Task: estimate the MS-PBEl result for Pd$_2$Se$_3$ (space group R$\bar{3}$).
Answer: average volume per atom 21 Å³ per atom

Task: estimate the MACE-MPA-0 (machine-learned potential) result for ZrIr$_6$Al (space group P4/mmm).
Answer: E$_{form}$ -0.5 eV atom⁻¹

Task: estimate the r²SCAN+rVV10 result for Sn$_4$TiSSe$_9$ (space group P3m1).
Answer: incompressibility 34 GPa

Q: What does r2SCAN give for In2GaAlP4 (space group R3m) (+1.6% biaxial strain in the (0001) plane, other dimensions held)?
A: The hole conductivity effective mass (directional harmonic mean) is 0.234 m0, the strain energy per atom is 6.313 meV per atom and the average in-plane stress (tensile positive) is 2.754 GPa.

Task: estimate the PBEsol result for ScInCr$_2$O$_8$ (space group P$\bar{3}$m1).
Answer: G$_{VRH}$ 17.91 GPa, E$_{Hill}$ 46.05 GPa, c$_{11}$ 93.08 GPa, c$_{12}$ 44.94 GPa and c$_{13}$ 17.42 GPa

Task: estimate the revTPSS result for W4MoN5 (space group P-6m2) (-1.5% biaxial strain in the (11-20) plane).
Answer: mean density of states in a window of roughly ±0.2 eV centred on E$_F$ 0.530 states/eV per atom

Q: What does LDA (VWN) give for Sr2In (space group P-62m) (remark: doubtful)?
A: The mean density of states in a window of roughly ±0.2 eV centred on E$_F$ is 0.985 states/eV per atom.

Task: estimate the r2SCAN result for NaF$_2$H (space group R$\bar{3}$m).
Answer: m$_e$* 0.62 m0

Q: What does r2SCAN give for CaGeSe$_2$ (space group Fd$\bar{3}$m)?
A: The average volume per atom is 25 Å³ per atom.

Task: estimate the r²SCAN+D3(BJ) result for monoclinic benzene (C$_6$H$_6$) (-1.5% (001) biaxial strain).
Answer: m$_e$* 1.43 m0

Task: estimate the PBEsol result for Nb$_5$Mn (space group P4/mmm) (under uniaxial strain of -1% in the [100] direction).
Answer: average volume per atom 16 Å³ per atom

Q: What does r2SCAN give for VCuCd$_2$ (space group P4/mmm) (using the VCuGa$_2$ cell parameters) (remark: doubtful: a control may not isolate what it is meant to, or may not be quite as described)?
A: The incompressibility is 284 GPa.

Task: estimate the r²SCAN+rVV10 result for In$_6$GaP$_7$ (space group R3).
Answer: E$_{form}$ -0.4 eV atom⁻¹

Task: estimate the PBEsol result for BaHfN2 (space group P4/nmm).
Answer: theoretical lowest direct band-gap energy E$_{dir}$ 1.122 eV
In the lab, BaHfN2 (P4/nmm) shows a smallest direct gap of 2.18 eV (298 K, diffuse reflectance).

Task: estimate the r2SCAN result for Y$_2$Au$_2$ZnHg$_2$ (space group P1).
Answer: theoretical bandgap 0.0 eV

Q: What does rev-vdW-DF2 give for SiBr$_3$ (space group R$\bar{3}$) (using the SiI$_3$ cell parameters)?
A: The c$_{11}$ is 0.95 GPa, the c$_{12}$ is -1.10 GPa, the c$_{13}$ is -0.20 GPa, the c$_{33}$ is 4.90 GPa and the c$_{44}$ is 0.98 GPa.

Task: estimate the HSE06 result for ScC2 (space group C2/m).
Answer: mean density of states in a window of roughly ±0.2 eV centred on E$_F$ 0.062 states/eV per atom

Q: What does PBEsol give for LaCoNb2O7Br (space group P4/mmm)?
A: The average volume per atom is 15 Å³ per atom.

Task: estimate the PBEsol+DMFT result for K2MnFCl4 (space group P4/mmm).
Answer: largest paramagnetic-state d-shell local moment at long times 4.135 μ_B and largest unscreened (instantaneous) d-shell local moment 4.219 μ_B

Q: What does HSE06 give for SrWO$_4$ (space group I4$_1$/amd)?
A: The theoretical bandgap is 6.2 eV.

Q: What does MS-PBEl give for HgSiSe (space group P3m1) (under an applied pressure of 3 GPa)?
A: The mean density of states in a window of roughly ±0.2 eV centred on E$_F$ is 0.288 states/eV per atom and the mean Fermi speed is 8.489 10⁵ m/s.

Task: estimate the SevenNet-l3i5 (machine-learned potential) result for MgGeZn4O6 (space group P3).
Answer: lowest q = 0 optical phonon frequency ν$_{opt}$ (minus sign if imaginary) 90.32 cm^-1

Task: estimate the MACE-MPA-0 (machine-learned potential) result for Ta$_3$VN$_5$ (space group Cm).
Answer: average volume per atom 11 Å³ per atom

Task: estimate the HSE06+D3 result for C$_4$H$_3$P$_3$ (space group Pc) (remark: doubtful).
Answer: m$_e$* 0.98 m0

Q: What does DD-r²SCANH+SOC give for delafossite LaCuO$_2$ (space group R$\bar{3}$m)?
A: The theoretical lowest direct band-gap energy E$_{dir}$ is 4.542 eV.

Task: estimate the LMBJ result for Sr$_2$AuAsO$_6$ (space group C2/m) (+0.75% (010) biaxial strain).
Answer: m$_e$* 2.71 m0

Q: What does r2SCAN give for Pd$_3$Co (space group P6$_3$/mmc)?
A: The average volume per atom is 14 Å³ per atom.

Q: What does HSE06 give for AgInGeSe4 (space group I-4)?
A: The theoretical bandgap is 1.9 eV.
When AgInGeSe4 (tetragonal) is measured, the band gap is 1.58 eV.

Q: What does MACE-MPA-0 (machine-learned potential) give for Ba$_3$Sr$_3$Ir$_3$Al$_2$Ga (space group Cm) (under uniaxial strain of +0.8% in the [010] direction)?
A: The average volume per atom is 36 Å³ per atom.

Task: estimate the PBEsol result for ordered Cd$_{0.25}$Zn$_{0.75}$Se (space group I$\bar{4}$2m).
Answer: incompressibility 62 GPa

Task: estimate the MS-B86bl result for ErZrBi (space group P4/nmm) (remark: doubtful).
Answer: mean density of states in a window of roughly ±0.2 eV centred on E$_F$ 2.181 states/eV per atom

Task: estimate the TM result for W3MoSi2 (space group Fmm2).
Answer: mean density of states in a window of roughly ±0.2 eV centred on E$_F$ 0.602 states/eV per atom